Calculations on AlPtLa2Ge2 (Imm2, No. 44) with PET-OMAD-S (machine-learned potential) yield a formation energy per atom of -0.93 eV per atom.
With DFT (PBE), we obtain for PbCa3 (Pm-3m, No. 221) (+1.6% strain applied along the [001] axis) a Fermi-surface average of v_F of 2.416 10⁵ m/s, an energy difference ΔE with respect to the unstrained lattice of 1.085 meV atom⁻¹ and a uniaxial stress (tension positive) of 0.673 GPa.
Calculations on In3GaP4 (P-43m) (-1% uniaxial strain along [110]) with DFT (PBE) (remark: without LO-TO splitting) yield a top zone-centre optical mode of 319 cm^-1.
With DFT (PBE), we obtain for GeZrSi2O8 (I-4m2, No. 119) a volume of 10.5 Å^3/atom.
Calculations on LiBGeO4 (I-4) with DFT (r2SCAN) yield a formation energy per atom of -2.26 eV per atom.
With DFT (PBE), we obtain for LaYNb2O8 (I-4) (remark: doubtful) a m_e* of 3.37 m_0.
With MACE-MPA-0 (machine-learned potential), we obtain for pyrochlore Lu2Hf2O7 (Fd-3m) (remark: without LO-TO splitting) a top zone-centre optical mode of 800 cm^-1.
With MACE-MPA-0 (machine-learned potential), we obtain for Al2AsSb (P3m1, No. 156) (remark: without LO-TO splitting) a top zone-centre optical mode of 328 cm^-1.
With DFT (PBE), we obtain for RhLaGe3 (I4mm, No. 107) (biaxially strained by +2% in the (001) plane, cell otherwise fixed) a calculated energy band gap of 0.00 eV. As measured, unstrained RhLaGe3 (I4mm) has a band gap of 0 eV (a metal, no gap).
Calculations on SnPbCu2Se4 (I-4, No. 82) with PET-OMat-S+D3(BJ) (machine-learned potential) yield a volume of 26.4 Å^3/atom.
Calculations on Mo4S3Te5 (Cm, No. 8) (under uniaxial strain of -3.6% in the [010] direction, other dimensions fixed) with optB88-vdW yield a calculated energy band gap of 0.46 eV.
With SevenNet-l3i5 (machine-learned potential), we obtain for YGaIn2N4 (Pm, No. 6) (+2% strain applied along the [001] axis) an energy difference ΔE with respect to the unstrained lattice of 2.485 meV atom⁻¹ and a uniaxial stress (tension positive) of 2.615 GPa.
With r²SCAN+D3(BJ), we obtain for Ga7InSe8 (P3m1, No. 156) (strained +1.2% in shear between [1-100] and [0001]) a mean nearest-neighbour (NN) spacing of 2.469 Å, a minimum distance from In to its nearest neighbors of 2.592 Å and a longest center-to-vertex distance in the In coordination polyhedron of 2.607 Å.
Calculations on lead metaantimonate (PbSb2O6) (R3, No. 146) with DFT (PBE) yield a directionally averaged hole effective mass (harmonic mean) of 2.941 m_0, a VRH shear modulus G of 20.57 GPa, a Hill-averaged Young's modulus of 53.15 GPa, a stiffness matrix element C11 of 65.01 GPa and a stiffness matrix element C12 of 39.38 GPa.
With DFT (PBE), we obtain for TiZrPbSrO6 (F-43m, No. 216) a volume of 13.4 Å^3/atom.
With DFT (PBEsol), we obtain for alpha-Sr3P2O8 (R-3m) a calculated energy band gap of 5.54 eV.
With MACE-MPA-0 (machine-learned potential), we obtain for FeSi-type osmium monosilicide a lowest zone-centre optic mode frequency (negative when imaginary) of 85.83 cm^-1.
Calculations on zinc tin antimonide (ZnSnSb2) (I-42d, No. 122) (+1.6% strain applied along the [001] axis) with BLYP+D3 (remark: doubtful: the differences between the cells may be largely numerical noise or rounding; without LO-TO splitting) yield a top zone-centre optical mode of 197 cm^-1.
Calculations on CuCoNb (Imma, No. 74) with DFT (r2SCAN) yield a net spin moment of 0.74 Bohr magnetons per atom.
With DFT (PBE), we obtain for Sn4SSe3 (Pm, No. 6) a directionally averaged hole effective mass (harmonic mean) of 0.505 m_0.
Calculations on Zn2CdS3 (P3m1, No. 156) with DFT (r2SCAN) yield a calculated direct band gap of 1.809 eV.
With PET-OMAD-S (machine-learned potential), we obtain for Zn4CdS4Te (R3m, No. 160) (under biaxial strain of +1% in the (0001) plane) a volume of 22.2 Å^3/atom.
With DFT (PBEsol), we obtain for lithium selenoindate (LiInSe2) (P-4m2, No. 115) a lowest zone-centre optic mode frequency (negative when imaginary) of 59.04 cm^-1.
Calculations on Ti3ZnLa2O10 (I-4m2, No. 119) (under biaxial strain of -0.8% in the (110) plane) with DFT (PBE) yield an ε_⊥ (normal to the (110) plane) of 0.603 %.
With DFT (PBEsol), we obtain for a sheet of Tl2Ga2SSe3 a formation energy per atom of -0.33 eV per atom.
Calculations on CrCsS2 (R-3m, No. 166) with MACE-MPA-0 (machine-learned potential) yield a lowest zone-centre optic mode frequency (negative when imaginary) of 71.11 cm^-1.
Calculations on Bi6SrBa (P4/mmm, No. 123) with PET-OMAD-S (machine-learned potential) yield a lowest zone-centre optic mode frequency (negative when imaginary) of 37.17 cm^-1.
With rigid-ion Morse (force field), we obtain for α-dilithium oxide (under an applied pressure of 6 GPa) a volume of 7.9 Å^3/atom. When Li2O (Fm-3m) at ambient pressure is measured, the volume is 8.19 Å³/atom (diffraction).
With LAK, we obtain for MoWN2 (Amm2, No. 38) (remark: doubtful: it includes the strain energy of another functional's geometry) an E_rel (reference: P-6m2 ordering, 25% unlike pairs) of 5.868 meV atom⁻¹.
Calculations on Al2Cu3 (C2/m, No. 12) with DFT (PBEsol) yield a minimum distance from Cu to its nearest neighbors of 2.524 Å and a longest center-to-vertex distance in the Cu coordination polyhedron of 3.309 Å.
Calculations on FeCo (Cmmm, No. 65) with DFT (r2SCAN) yield a net spin moment of 2.34 Bohr magnetons per atom. As measured, Fe0.5Co0.5 (Pm-3m) has a saturation moment per atom of 2.42 μB (magnetization).
Calculations on NbTaK2O6 (R3m, No. 160) (under an applied pressure of 4 GPa) with WC (remark: doubtful) yield a volume of 12.4 Å^3/atom.